Computed values

ZrRuSi (P6̄2m), biaxial ε∥ = +3%, (112̄0) plane by r²SCAN => cell parameter a 6.795 Å, unit-cell edge length c 3.808 Å, mass density 7.408 g/cm³, mean NN distance 2.597 Å, distance from zirconium to the closest atom in its first coordination shell 2.761 Å, longest Zr–X distance (X = first-shell neighbor) 3.148 Å; vs measured: unstrained ZrRuSi (Fe2P type, P-62m): a = 6.684, c = 3.672 Å (298 K)
ordered Sn₀.₀₆₂₅Si₀.₄₃₇₅Ge₀.₅ (P4̄m2) by GGA-PBEsol => cell parameter a 3.978 Å, unit-cell edge length c 22.47 Å, mass density 4.186 g/cm³, mean NN distance 2.424 Å, distance from silicon to the closest atom in its first coordination shell 2.406 Å, longest Si–X distance (X = first-shell neighbor) 2.418 Å
Sb4Se2STe3 (Cm), +3% biaxial strain in the (010) plane by GGA-PBEsol => cell parameter a 18.86 Å, unit cell dimension b 4.115 Å, unit-cell edge length c 7.637 Å, mass density 6.000 g/cm³, mean NN distance 2.738 Å, distance from sulfur to the closest atom in its first coordination shell 2.582 Å
orthorhombic silicon disulfide by PBE+D3(BJ) => cell parameter a 5.392 Å, unit cell dimension b 9.544 Å, unit-cell edge length c 5.520 Å, mass density 2.156 g/cm³, mean NN distance 2.140 Å, shortest Si–X distance (X any atom) 2.140 Å; vs measured: a = 5.564 Å (structure determination, on the paper's own axes), density 2020 kg/m³ (298 K)
FePtPdNi (Cmmm), biaxial ε∥ = -0.75%, (001) plane by GGA-PBE => cell parameter a 7.443 Å, unit cell dimension b 10.74 Å, unit-cell edge length c 2.718 Å, mass density 12.72 g/cm³, mean NN distance 2.590 Å, distance from nickel to the closest atom in its first coordination shell 2.541 Å
MnCo₇ (P4/mmm) by GGA-PBEsol => cell parameter a 3.467 Å, unit-cell edge length c 6.930 Å, mass density 9.320 g/cm³, mean NN distance 2.450 Å, distance from cobalt to the closest atom in its first coordination shell 2.449 Å, longest Co–X distance (X = first-shell neighbor) 2.452 Å
CoPt₂NiSi₄ (Pm) by r²SCAN => cell parameter a 5.277 Å, unit cell dimension b 3.457 Å, unit-cell edge length c 5.863 Å, mass density 9.626 g/cm³, mean NN distance 2.319 Å, interaxial angle β in the conventional cell 90.50 degrees
ordered Sn₀.₅Si₀.₅O₂ (Cmmm) by GGA-PBEsol => cell parameter a 6.275 Å, unit cell dimension b 6.437 Å, unit-cell edge length c 2.956 Å, mass density 5.862 g/cm³, mean NN distance 1.839 Å, distance from oxygen to the closest atom in its first coordination shell 1.761 Å
ordered NiSn₀.₇₅Si₀.₂₅ (Pm), biaxial ε∥ = +3%, (010) plane by r²SCAN => cell parameter a 5.916 Å, unit cell dimension b 3.453 Å, unit-cell edge length c 6.185 Å, mass density 8.134 g/cm³, mean NN distance 2.423 Å, distance from silicon to the closest atom in its first coordination shell 2.248 Å
wurtzite germanium carbide, at a pressure of 1.5 GPa by GGA-PBEsol => cell parameter a 3.209 Å, unit-cell edge length c 5.281 Å, mass density 5.969 g/cm³, mean NN distance 1.967 Å, distance from carbon to the closest atom in its first coordination shell 1.967 Å, longest C–X distance (X = first-shell neighbor) 1.979 Å
SnGe (I-4m2) by GGA-PBEsol => cell parameter a 5.444 Å, unit-cell edge length c 3.037 Å, mass density 7.059 g/cm³, mean NN distance 2.826 Å, distance from tin to the closest atom in its first coordination shell 2.826 Å, longest Sn–X distance (X = first-shell neighbor) 3.037 Å
SrAl₂TiO₆ (P4/mmm) by r²SCAN => cell parameter a 3.663 Å, unit-cell edge length c 7.306 Å, mass density 4.834 g/cm³, mean NN distance 1.959 Å
HfTaN2 (P-6m2) by DFT-LDA => cell parameter a 2.999 Å, unit-cell edge length c 5.480 Å, mass density 15.07 g/cm³, mean NN distance 2.195 Å
ordered Ge₁.₅Si₁.₅N₄ (Imm2), biaxial ε∥ = +2%, (001) plane by r²SCAN => cell parameter a 5.745 Å, unit cell dimension b 5.770 Å, unit-cell edge length c 7.859 Å, mass density 5.281 g/cm³, mean NN distance 1.863 Å, distance from nitrogen to the closest atom in its first coordination shell 1.804 Å
ordered MgS₀.₅Te₀.₅ (P3m1), biaxial ε∥ = -2%, (112̄0) plane by GGA-PBEsol => cell parameter a 4.238 Å, unit-cell edge length c 6.797 Å, mass density 3.204 g/cm³, mean NN distance 2.514 Å, distance from tellurium to the closest atom in its first coordination shell 2.700 Å, longest Te–X distance (X = first-shell neighbor) 2.780 Å
W₂TiMoSe₈ (Pmm2), at a pressure of 0.5 GPa by r2SCAN+D3(BJ) => cell parameter a 3.323 Å, unit cell dimension b 12.79 Å, unit-cell edge length c 5.803 Å, mass density 7.695 g/cm³, mean NN distance 2.527 Å, distance from tungsten to the closest atom in its first coordination shell 2.521 Å